First-principles data

Formula; Space group; Case; Theory; Remark; Result; observed
silver bromide (AgBr); P-3m1, #164; -; HSE06; -; mean atomic volume 26.9 Å^3/atom; AgBr (Fm-3m): volume 24.04 Å³/atom (diffraction)
LuCo5Pt4; I4/mmm, #139; -; r2SCAN; the magnetic order is undecided; energy by which FM order is favored over the best competing order 1 meV per magnetic atom; -
MgFe3B8O16; C2, #5; element: Fe; r²SCAN+U+V (U and V by linear response); -; maximum atomic moment m_max within r²SCAN+U+V 3.51 Bohr magnetons; -
Ti3Cu; Pm-3n, #223; -; PBE; -; mean atomic volume 15.6 Å^3/atom; Ti3Cu (P4/mmm): volume 15.53 Å³/atom (diffraction)
K2CaY2Se5; P2/m; -; r²SCAN+rVV10; -; "calculated density 4.09 g/cc; cohesive energy per atom 4.72 eV atom⁻¹"; -
TlPtF6; R-3, #148; -; r2SCAN; -; mean atomic volume 13.2 Å^3/atom; -
K2AgBr3F; Amm2, #38; -; r²SCAN+rVV10; -; ΔHf -1.51 eV atom⁻¹; -
BaLaMnO4; I4mm, #107; -; r2SCAN; -; "calculated density 6.47 g/cc; energy above the convex hull of competing phases 40 meV/atom; cohesive energy per atom 5.89 eV atom⁻¹"; -
MnPtZn2; Fm-3m, #225; -; PBE; -; ΔHf -0.29 eV atom⁻¹; -
PrCd3As3; P63/mmc, #194; -; r2SCAN; -; "calculated density 6.37 g/cc; energy above the convex hull of competing phases 0 meV/atom"; -
IrTeBr; P21/m, #11; -; HSE06; -; computed Eg 1.50 eV; -
RbNi4O8; Cmcm; -; r²SCAN+rVV10; -; ΔHf -1.16 eV atom⁻¹; -